{"compound": "β-tin elemental silicon", "space_group": "#141", "system": "(1 1 0) surface, film 21.9 angstroms in thickness", "method": "PBEsol", "density of states within about 0.2 eV of the Fermi energy [states/eV per atom]": 0.387}
{"compound": "NiCoRuGe6", "space_group": "#156", "system": "(11-20) surface, film 8.1 angstroms in thickness", "method": "PBE", "surface energy γ [J/m²]": 0.9}
{"compound": "fluorite-type CoSi2", "space_group": "Fm-3m", "system": "Ru substituting for Co, 1 in 8", "method": "PBEsol", "lattice parameter a [Å]": 5.366, "mean dopant–neighbour distance over the 8 closest atoms [Å]": 2.411, "atomic volume change ΔΩ/Ω0 [%]": 2.247}
{"compound": "cubic aluminium antimonide", "system": "neutral Sb vacancy defect, cell size N_atoms = 32", "method": "PBEsol", "remark": "doubtful", "total spin magnetic moment of the cell [μB]": 0.498, "largest local magnetic moment (spin contribution) [μB]": 0.019}
{"compound": "WSSe", "space_group": "#187", "system": "Bi substitutional on Se, on 1 of 8 sublattice sites", "method": "LDA", "remark": "doubtful: it includes the strain energy of another functional's geometry", "substitution energy E_sub [eV]": 2.6}
{"compound": "ZnMgO2", "space_group": "#156", "system": "Cu substitutional on Zn (site 3 of 4), on 1 of 12 sublattice sites", "experiment": "ZnMgO2 (alloy, P63mc): band gap 4.5 eV (film)", "method": "r2SCAN", "computed largest gap near EF [eV]": 1.170, "computed occupied-unoccupied gap [eV]": 0.000}
{"compound": "quartz-type germanium(IV) oxide", "system": "(0001) surface, film 5.7 angstroms in thickness", "method": "MACE-MPA-0 (machine-learned potential)", "surface energy γ [J/m²]": 1.5}
{"compound": "chalcopyrite copper indium disulfide", "space_group": "#122", "experiment": "formation enthalpy -221.7 kJ/mol", "method": "PBE+D3", "remark": "doubtful: it includes the strain energy of another functional's geometry", "enthalpy of formation [eV atom⁻¹]": -0.6}
{"compound": "akimotoite (magnesium metasilicate)", "space_group": "#148", "system": "Sn substitutional on Mg, on 1 of 14 sublattice sites", "method": "PBE+D3(BJ)", "remark": "doubtful: it includes the strain energy of another functional's geometry", "substitution energy E_sub [eV]": 6.4}
{"compound": "Cu3Sn2Bi", "space_group": "P-3m1", "system": "Pb substituting for Bi, 1 in 6", "method": "LAK", "density of states within about 0.4 eV of the Fermi energy [states/eV per atom]": 0.375}
{"compound": "SnTiS4", "space_group": "#10", "system": "Hf substitutional on Ti, on 1 of 4 sublattice sites", "method": "PBE+D3(BJ)", "lattice parameter a [Å]": 5.654, "b-axis length [Å]": 3.548, "c-axis lattice parameter [Å]": 6.281, "mean dopant–neighbour distance over the 6 closest atoms [Å]": 2.552, "atomic volume change ΔΩ/Ω0 [%]": 2.565}
{"compound": "ZnSiCS", "space_group": "#160", "method": "PBEsol", "remark": "without LO-TO splitting", "highest Γ-point phonon frequency [1/cm]": 681}
{"compound": "magnesium difluoride (MgF2)", "space_group": "#152", "system": "O substitutional on F, dopant: O, 5.56%", "experiment": "undoped MgF2 (P42/mnm): band gap 12.4 eV (reflectance)", "method": "RPBE", "computed largest gap near EF [eV]": 3.704, "computed occupied-unoccupied gap [eV]": 0.951}
{"compound": "TaSe2", "space_group": "P63/mmc", "system": "sheet, 5 layers", "experiment": "TaSe2 (P63/mmc): work function 5.5 eV (film, 4 layers, in-situ ultraviolet photoemission)", "method": "r2SCAN", "work function φ [eV]": 5.5}
{"compound": "CoPtOSe", "space_group": "#160", "system": "(11-20) surface, film 4.6 angstroms in thickness", "method": "PBE", "density of states within about 0.2 eV of the Fermi energy [states/eV per atom]": 1.008}
{"compound": "hexagonal lithium zinc antimonide", "system": "(10-10) surface, film 15.5 angstroms in thickness", "method": "SCAN", "VBM depth below vacuum [eV]": 4.3}